Q: What does DFT (r2SCAN) give for SnB2MoO6 in R-3?
A: The cell volume per atom is 11.5 Å^3/atom.

Task: estimate the DFT (r2SCAN) result for orthorhombic TaAu2 in Immm, #71.
Answer: cell volume per atom 17.1 Å^3/atom

Task: estimate the rev-vdW-DF2 result for trigonal Ga3AlSe3S in P3m1, #156 (biaxially strained by +1.5% in the (0001) plane).
Answer: cell volume per atom 24.7 Å^3/atom

Q: What does DFT (r2SCAN) give for triclinic Al4B2N2As3P in P1, #1 (at 10 GPa)?
A: The cell volume per atom is 13.9 Å^3/atom.

Q: What does DFT (r2SCAN) give for monoclinic CdAsP in C2, #5?
A: The cell volume per atom is 21.5 Å^3/atom.

Task: estimate the MACE-MPA-0 (machine-learned potential) result for trigonal TlPtPO6 in P312, #149.
Answer: cell volume per atom 11.7 Å^3/atom

Task: estimate the DFT (PBEsol) result for monoclinic OsGaO4 in P21/c, #14.
Answer: cell volume per atom 10.4 Å^3/atom

Task: estimate the r²SCAN+D3(BJ) result for orthorhombic carbon disulphide in Cmce, #64 (at 1.5 GPa).
Answer: cell volume per atom 22.4 Å^3/atom

Task: estimate the SevenNet-0 (machine-learned potential) result for YF3 in P63/mmc.
Answer: cell volume per atom 12.0 Å^3/atom
As measured, YF3 (Pnma) has a volume of 11.95 Å³/atom (diffraction).

Q: What does DFT (r2SCAN) give for rhombohedral ordered In0.25Ga0.75Ni in R-3m, #166 (ε_[11-20] = +3%, uniaxial)?
A: The cell volume per atom is 12.9 Å^3/atom.

Task: estimate the DFT (PBEsol) result for gamma-silicon nitride.
Answer: cell volume per atom 8.3 Å^3/atom
When Si3N4 (P63/m) is measured, the volume is 10.42 Å³/atom (diffraction).

Q: What does DFT (PBEsol) give for HfZr2Pt2NiAl3 in Cm?
A: The cell volume per atom is 16.7 Å^3/atom.

Q: What does DFT (PBEsol) give for monoclinic Ba4Sr3MgGe4 in Pm, #6 (biaxially strained by +2.25% in the (001) plane)?
A: The cell volume per atom is 33.8 Å^3/atom.

Task: estimate the hybrid DFT (HSE06) result for triclinic Sc2W2BC2 in P1, #1.
Answer: cell volume per atom 13.3 Å^3/atom

Q: What does hybrid DFT (HSE06) give for Ca2Sb3AsP2 in P1?
A: The cell volume per atom is 26.5 Å^3/atom.

Task: estimate the PET-OMat-S (machine-learned potential) result for tetragonal IrCoAl2 in P4/mmm, #123 (biaxially strained by +2% in the (001) plane).
Answer: cell volume per atom 13.0 Å^3/atom